First-principles data

[DFT-HSE06] KBiSe2 (R3m), (11-20) surface, 4.2 Å film: calculated smallest direct gap = 2.937 eV; vs lab value: bulk KBiSe2 (alloy, Fm-3m): band gap = 0.84 eV (diffuse reflectance)
[HSEsol] caesium uranate (I4/mmm): calculated smallest direct gap = 3.875 eV
[HISS] Ga5P2AsSb2 (Imm2), (010) surface plane, 8.1-Å-thick slab: calculated smallest direct gap = 1.422 eV
[mBEEF] Sr3P2 (P-3m1): calculated smallest direct gap = 1.756 eV
[HISS+SOC] InGa3P3Sb (P3m1): calculated smallest direct gap = 0.281 eV
[HSE12] FrAgS (Cmcm): calculated smallest direct gap = 3.149 eV
[DFT (LDA)] SnGe4Se2Te3 (R3m), (11-20) surface plane, 8.3-Å-thick slab: calculated smallest direct gap = 0.771 eV
[DFT (LDA)] BeCN2 (I-42d), (110) surface plane, 5.4-Å-thick slab: calculated smallest direct gap = 4.900 eV
[DFT-r2SCAN] RaCd2P2 (P-3m1), (11-20) surface plane, 8.8-Å-thick slab: calculated smallest direct gap = 0.927 eV
[optPBE-vdW] PdTl2F6 (Fm-3m), (110) surface, 12.1 Å film: calculated smallest direct gap = 2.037 eV
[rev-vdW-DF2] WMoS3Te (Pm), sheet, 1 layer: calculated smallest direct gap = 1.431 eV
[r²SCAN+D3(BJ)] RbPtO6I (P312), (11-20) surface, 10.4 Å film: calculated smallest direct gap = 1.167 eV
[DFT-HSE06] Zn3SSeTe (Imm2), (100) surface plane, 10.1-Å-thick slab: calculated smallest direct gap = 2.412 eV
[HSE03] Ga2Al3N5 (I4/mmm), (110) surface plane, 8.2-Å-thick slab: calculated smallest direct gap = 3.033 eV; vs lab value: Ga2Al3N5 (alloy, P63mc): band gap = 5.0 eV (film, 10 K, band-edge photoluminescence peak)
[DFT-HSE06] Cs2HgF4 (I4/mmm), (001) surface plane, 7.1-Å-thick slab: calculated smallest direct gap = 5.322 eV
[DFT-HSE06] CaScAuTe3 (P2_1/m), (110) surface plane, 10.9-Å-thick slab: calculated smallest direct gap = 1.542 eV